Crystal  Symmetry  lab value  Method  Result
Fe13Si3  No. 221  -  r²SCAN  magnetization M 1.95 μ_B/atom
zircon-type ScVO4  -  bulk modulus = 178 GPa (zircon, 300 K, high-pressure powder XRD)  HSE06  bulk modulus K at the HSE06 level 164 GPa; G_HSE06 42 GPa; Young's modulus E from the HSE06 hybrid functional 117 GPa
LiSbS2  No. 15  -  r²SCAN  shear modulus of elasticity 17 GPa; Young's modulus E 43 GPa
Ca2H3Cl (0001)  No. 164  -  r²SCAN  E_surf 0.53 J m-2
Ba2SiSe3S  No. 4  -  HSE06  calculated band-gap energy 3.58 eV
MoRhP  No. 62  -  r2SCAN, quasi-harmonic to first order  average linear CTE at 300 K (r2SCAN) 6.9 10⁻⁶/K; mean linear CTE (300–1000 K, r2SCAN) 7.4 10⁻⁶/K; mode-averaged Grüneisen parameter at 300 K calculated with the r²SCAN functional 1.88; α_V B_T (300 K, r²SCAN) 5.12 MPa/K
Pr2Ni3Ge5  Ibam  -  r²SCAN  bulk modulus B 113 GPa
MgBeTe2  No. 122  -  diffusion Monte Carlo on cohesion (with LDA's fixed nodes, against r2SCAN)  diffusion Monte Carlo correction to the cohesive energy -0.06 eV per atom
BiO2 (110)  No. 15  -  r2SCAN+rVV10  ionisation energy 5.13 eV
Hf3Te2  No. 139  -  r2SCAN+rVV10  bulk modulus B 56 GPa
KFeO2  No. 71  -  derived from the RPA on the spins' coupling (on r2SCAN+U's orbitals)  RPA stabilisation of the most favourable antiparallel state with respect to the ferromagnet 211 meV per magnetic atom
Zr5Pt3  No. 193  -  r²SCAN  E_form -0.91 eV per atom